Formula; Symmetry; Case; Method; Remark; Result; observed
RhCuBe2; P4/mmm; -; r2SCAN; -; mean energy of a set of vacancies 1.13 eV; -
TaW3(001) surface; Immm; -; r2SCAN; -; surface energy 3.4 J/m²; -
IrF3; R-3c; -; r2SCAN+rVV10; -; "density 8.77 g/cm³; energy above competing phases -54 meV/atom; cohesive energy 4.07 eV/atom"; -
SiAs4Se8; P-4; -; r2SCAN+rVV10; -; volume 28 Å³ per atom; -
L12 MnNi3; Pm-3m; interstitial P; r2SCAN; -; "binding energy of one added P atom -0.29 eV; volume that one added P atom takes up 16.8 Å³; change of the cell's net moment with one P atom added -0.08 μB"; -
LaCu4; I-4m2; -; r2SCAN; -; "elongation of the equilibrium shape 1; flatness of the equilibrium shape 1.02; share of the equilibrium shape on its main form of face 21 %; mean surface energy of the equilibrium shape 1.273 J/m²; formation energy of a 5 nm particle 0.020 eV per atom; sphericity of the equilibrium shape 0.98"; -
InSiSe3; R-3; -; HSE06+D3; -; volume 24 Å³ per atom; -
CuTi2O5; C2/c; -; HSE06; -; volume 11 Å³ per atom; -
Hf2Zr6Pd3Ag; P4/mmm; -; r2SCAN; -; volume 20 Å³ per atom; -
ZnRe2O8; P-3m1; -; rev-vdW-DF2; -; net moment 0.0 μB per atom; -
phase III TlNO3; -; -; r2SCAN; -; "density 5.87 g/cm³; energy above competing phases -80 meV/atom; cohesive energy 3.67 eV/atom"; density = 5.56 g/cm³ (orthorhombic, single crystal)
BiS2; C2/m; -; G₀W₀@r2SCAN; -; calculated band gap by G0W0 1.71 eV; band gap = 1.1 eV (monoclinic high-pressure phase, powder, UV-Vis-NIR spectroscopy)
Tl3NbTe4; I-43m; -; r2SCANh; -; net moment 0.0 μB per atom; -
wurtzite InP; -; interstitial Ni (Ni_i); r2SCAN+rVV10; -; "binding energy of one added Ni atom -1.28 eV; volume that one added Ni atom takes up 2.4 Å³; change of the cell's net moment with one Ni atom added 0.00 μB"; -
SrPtGe3; I4mm; (100) surface; RPBE; on (100), C nearest to Ge, O to Ge and Sr; energy of CO2's fragments side by side in RPBE -0.03 eV; -
GdNi7O12; Im-3; -; r2SCAN+U; -; volume 9 Å³ per atom; -